DFT results

Crystal & Symmetry & System & Functional & Remark & Result & experimental value \\
\hline
ordered Hf$_{0.5}$Zr$_{0.5}$Ge$_{0.5}$Si$_{0.5}$O$_4$ & I$\bar{4}$ & - & LAK & doubtful & hole mass (harmonic mean over directions) 1.605 m_e & - \\
Zr$_3$SnO$_4$F$_6$ & Fm$\bar{3}$m & - & PBE & - & hole mass (harmonic mean over directions) 0.814 m_e & - \\
TiHf$_2$S$_6$ & C2/m & two-dimensional structure, 2 layers & r2SCAN+D3(BJ) & - & hole mass (harmonic mean over directions) 0.245 m_e & - \\
AlGaInAs$_3$ & Cm & - & PBE+D3 & - & hole mass (harmonic mean over directions) 0.082 m_e & - \\
Nb$_5$TaO$_{15}$ & P1 & - & PBE & - & hole mass (harmonic mean over directions) 1.982 m_e & - \\
Pb$_2$K$_2$Si$_2$O$_7$ & P$\bar{3}$ & - & PBE & doubtful & hole mass (harmonic mean over directions) 2.639 m_e & - \\
alpha-germanium(II) sulfide & - & - & LDA & - & hole mass (harmonic mean over directions) 0.424 m_e & hole mass 2.44 m_e (orthorhombic layered, along c, 77 K, ARPES) \\
Cd3ZnTe2S2 & Cmm2 & - & PBEsol & - & hole mass (harmonic mean over directions) 0.179 m_e; shear modulus (Hill average) 17.65 GPa; Young's modulus (Hill average) 47.64 GPa; highest zone-centre vibration of the computed cell 259.7 cm⁻¹; energy of mixing from Cd3ZnTe4 and Cd3ZnS4 in the P-43m structure 41.63 meV/atom; Poisson's ratio (Hill average) 0.349 & - \\
ordered In$_{0.2}$Ga$_{0.4}$Al$_{0.4}$P & Imm2 & - & PBE+D3 & - & hole mass (harmonic mean over directions) 0.287 m_e & - \\
ordered Mg$_{0.5}$Zn$_{0.5}$Al$_2$O$_4$ & F$\bar{4}$3m & - & r²SCAN & doubtful & hole mass (harmonic mean over directions) 1.103 m_e & - \\
Mg$_2$GeZnO$_4$ & P2/m & - & revTPSS & doubtful & hole mass (harmonic mean over directions) 1.249 m_e & - \\
As$_2$S$_3$ (arsenious sulfide) & P$\bar{1}$ & two-dimensional structure, 2 layers & PBE+D3(BJ) & - & hole mass (harmonic mean over directions) 0.974 m_e & - \\
ordered Sc$_{0.6}$In$_{0.4}$N & R$\bar{3}$m & - & LDA & - & hole mass (harmonic mean over directions) 0.397 m_e; shear modulus (Hill average) 125.7 GPa; Young's modulus (Hill average) 315.5 GPa; elastic constant C11 420.5 GPa; elastic constant C12 122.7 GPa; elastic constant C13 112.9 GPa & - \\
Sn$_2$KRbO$_3$ & R$\bar{3}$m & - & PBE & - & hole mass (harmonic mean over directions) 0.235 m_e; shear modulus (Hill average) 18.00 GPa; Young's modulus (Hill average) 44.02 GPa; elastic constant C11 77.01 GPa; elastic constant C12 19.51 GPa; elastic constant C13 4.45 GPa & - \\
Mg$_2$AgLi$_3$C$_4$O$_{12}$ & P1 & - & PBEsol & doubtful & hole mass (harmonic mean over directions) 7.394 m_e & - \\
corundum-type diindium trioxide & R$\bar{3}$c & - & PBEsol & doubtful & hole mass (harmonic mean over directions) 1.628 m_e & - \\
Hf3Si3N8 & Imm2 & - & PBE & doubtful & hole mass (harmonic mean over directions) 2.052 m_e & - \\
BN & P-6m2 & - & LDA & doubtful & hole mass (harmonic mean over directions) 0.883 m_e & - \\
Ti$_2$GeO$_6$ & C2 & - & PBEsol & doubtful & hole mass (harmonic mean over directions) 2.780 m_e & - \\
TiGe$_2$O$_6$ & C2 & - & r²SCAN & doubtful & hole mass (harmonic mean over directions) 4.044 m_e & - \\
SnGe$_2$SeTe$_2$ & P3m1 & - & PBEsol & - & hole mass (harmonic mean over directions) 0.109 m_e; shear modulus (Hill average) 30.78 GPa; Young's modulus (Hill average) 75.13 GPa; elastic constant C11 99.72 GPa; elastic constant C12 21.76 GPa & - \\
ordered GaTe$_{0.5}$Se$_{0.5}$ & P6$_3$mc & two-dimensional structure, 3 layers & PBE+D3(BJ) & - & hole mass (harmonic mean over directions) 1.422 m_e & - \\
Ga$_3$AlSc$_2$N$_6$ & C2/m & - & LDA & - & hole mass (harmonic mean over directions) 0.619 m_e & - \\
NbTaSrBa$_3$O$_9$ & P3m1 & - & PBEsol & - & hole mass (harmonic mean over directions) 1.661 m_e; energy of mixing from Ba3SrNb2O9 and Ba3SrTa2O9 in the P-3m1 structure -0.189 meV/atom & - \\
BiSbSeTe2 & R3m & - & r2SCAN+D3(BJ) & - & hole mass (harmonic mean over directions) 0.142 m_e & - \\
Li2TaNbO6 & R3 & - & PBEsol & - & hole mass (harmonic mean over directions) 2.048 m_e; energy of mixing from LiTaO3 and LiNbO3 in the R3c structure 1.352 meV/atom & - \\
Al$_2$ScN$_3$ & Cc & - & PBE & - & hole mass (harmonic mean over directions) 0.785 m_e & - \\
Zr2IrAuSn2 & R3m & - & PBE & doubtful & hole mass (harmonic mean over directions) 0.514 m_e & - \\
Al2InGa3N6 & P31m & - & PBE & - & hole mass (harmonic mean over directions) 0.503 m_e & - \\
wurtzite AlN & P63mc & - & PBE & - & hole mass (harmonic mean over directions) 0.656 m_e & - \\
InBN$_2$ & P3m1 & - & PBE & - & hole mass (harmonic mean over directions) 0.346 m_e; highest zone-centre vibration of the computed cell 1122 cm⁻¹ & - \\
Zn$_3$CdMg$_2$O$_6$ & R3 & - & PBE & doubtful & hole mass (harmonic mean over directions) 0.661 m_e & - \\